First-principles data

Crystal & Symmetry & System & Functional & Remark & Result & experiment \\
\hline
Sc$_{3}$In$_{2}$N$_{5}$ & I4/mmm & - & PET-OMAD-S (machine-learned potential) & without LO-TO splitting & highest phonon wavenumber at q = 0 (without LO–TO splitting) 617 cm^-1 & - \\
Pt8GeSi7 & Pm & +1.5% shear strain between [100] and [001] & DFT (PBE) & - & near-Fermi-level density of states (DOS, window half-width ≈ 0.4 eV) 0.254 states/eV per atom & - \\
MnGe$_{2}$Cr$_{2}$O$_{6}$ & Pnnm & - & PBE+U & - & lattice constant a 5.257 Å; b-axis lattice constant 5.811 Å; c-axis lattice parameter 9.250 Å & - \\
In8TeSeS6 & Cm & -1.5% biaxial strain in the (010) plane, other dimensions held & r2SCAN meta-GGA & - & theoretical direct band gap 1.755 eV & - \\
WVO$_{4}$ & P2$_{1}$/c & ε$_{biax}$ = -1.6% in the (010) plane & DFT (PBE) & - & distance from W to its farthest first-shell neighbor 1.977 Å; lattice strain perpendicular to the (010) planes 1.812 % & - \\
ScIn$_{3}$N$_{4}$ & P3m1 & - & DFT-LDA & doubtful & ⟨ε$_{∞}$⟩ 9.001; long-wavelength refractive index n$_{∞}$ averaged over polarisation directions 3.000 & - \\
GeSi2N4 & Pm & +3% biaxial strain in the (001) plane & DFT (PBE) & doubtful & E$_{strained}$ − E$_{unstrained}$ 24.63 meV atom⁻¹ & - \\
LaFeO$_{3}$ & Pm$\bar{3}$m & - & DFT (PBE) & doubtful: it includes the strain energy of another functional's geometry & ΔE (vs. R$\bar{3}$c phase) 28.90 meV atom⁻¹ & - \\
Lu$_{2}$LaAlO$_{6}$ & I4/m & - & DFT (PBEsol) & doubtful & directional harmonic mean hole mass ⟨1/m$_{h}$*⟩⁻¹ 1.509 m0 & - \\
Co$_{4}$OsN$_{4}$ & P$\bar{4}$3m & - & PET-OMat-S (machine-learned potential) & - & average volume per atom 10.2 A^3/atom & - \\
HgMg$_{3}$S$_{2}$Se$_{2}$ & P3m1 & - & GW (G0W0@PBE) & - & theoretical direct band gap 1.951 eV & - \\
NaHgCl$_{2}$ & P4/mmm & - & PET-OMat-S (machine-learned potential) & - & average volume per atom 26.0 A^3/atom & - \\
theta-Al2O3 & C2/m & +1% biaxial strain in the (001) plane & revPBE+D3(BJ) & - & theoretical direct band gap 4.952 eV & unstrained Al2O3 (R-3c): band gap = 9.0 eV \\
Mg$_{2}$GeSiN$_{4}$ & Pc & - & DFT (PBEsol) & - & shortest center-to-vertex distance in the N coordination polyhedron 1.745 Å; distance from N to its farthest first-shell neighbor 2.113 Å & - \\
Pb$_{3}$HfTi$_{2}$O$_{9}$ & Cmmm & external pressure of 8 GPa & DFT-LDA & - & m$_{e}$* 0.65 m0 & - \\
Sb$_{8}$Te$_{3}$Se$_{9}$ & Pm & - & PET-OMat-S+D3(BJ) (machine-learned potential) & - & average volume per atom 27.8 A^3/atom & - \\